Computed values

Formula & Space group & System & Functional & Remark & Result & experimental value \\
\hline
Cu$_2$NiCa & R3m, rhombohedral & - & LAK & - & DOS near E$_F$ (about ±0.2 eV) 0.425 states/eV per atom; average v$_F$ 5.871 10⁵ m/s & - \\
PbGe4S2Se3 & R3m & - & DFT-HSE06 & - & calculated min. direct gap 0.783 eV & - \\
Zn$_2$PdSr & R3m, rhombohedral & - & DFT-r2SCAN & - & formation energy per atom -0.48 eV atom⁻¹ & - \\
Sn2OF2 & C2/m & - & r2SCAN+rVV10 & doubtful & length of lattice vector b 7.874 Å & a = 9.296, b = 8.076, c = 5.074 Å (diffraction structure determination, on the paper's own axes) \\
TiPd3Zn2 & P4/mmm & - & DFT-HSE06 & - & calculated electronic band gap 0.00 eV & - \\
KBr$_2$ & C2/m, monoclinic & +4.5% isotropic strain within the (100) plane & DFT-HSE06 & - & softest optical mode frequency at q = 0 (negative if unstable) 25.27 cm^-1 & - \\
In$_2$K$_2$SiGe$_3$O$_{12}$ & P1, triclinic & - & DFT-r2SCAN & - & cell volume per atom 13.1 Å³/atom & - \\
CoCu$_2$Ba$_2$O$_2$S$_2$ & I4/mmm, tetragonal & under 12 GPa & DFT-r2SCAN & - & magnetization M 0.25 μ_B/atom & - \\
AlCdAsSe & R3m, rhombohedral & - & HSEsol & - & calculated min. direct gap 1.837 eV & - \\
IrSi & P21/c & - & DFT-r2SCAN & - & DOS near E$_F$ (about ±0.2 eV) 0.087 states/eV per atom & - \\
Co$_5$Ti & P-62m, hexagonal & - & EAM (force field) & - & compression modulus 167 GPa & - \\
HfTiPdCu & P4mm & - & mBEEF & - & formation energy per atom -0.43 eV atom⁻¹ & - \\
Sr$_2$ZnNBi & P2$_1$/m, monoclinic & - & PET-OMAD-S+D3(BJ) (machine-learned potential) & - & cell volume per atom 23.9 Å³/atom & - \\
Cu3Au-type Pt$_3$Mn & - & (110) in-plane biaxial strain of +1.6%, no out-of-plane cell relaxation & DFT-r2SCAN & - & DOS near E$_F$ (about ±0.2 eV) 0.743 states/eV per atom; average v$_F$ 4.619 10⁵ m/s; electron spin polarization in an energy window around E$_F$ 18.68 %; maximum spin magnetic moment on a single atom 4.181 μ_B; elastic strain energy 12.05 meV/atom; average in-plane normal stress (+ tensile, − compressive) 7.596 GPa & unstrained Pt3Mn (Cu3Au type, Pm-3m): ordered moment = 3.64 μB (for Mn) \\
GeSi$_2$ & Imma, orthorhombic & under 4 GPa & DFT-PBEsol & - & softest optical mode frequency at q = 0 (negative if unstable) 91.54 cm^-1; directionally averaged lattice thermal conductivity κ$_L$ at 300 K 43.47 W/mK; isotopically pure lattice thermal conductivity κ$_{pure}$ at 300 K, averaged over x, y and z 48.16 W/mK & - \\
InAl2P2As & I-4m2 & -3% biaxial strain in the (110) plane & MACE-MPA-0 (machine-learned potential) & - & cell volume per atom 22.8 Å³/atom & - \\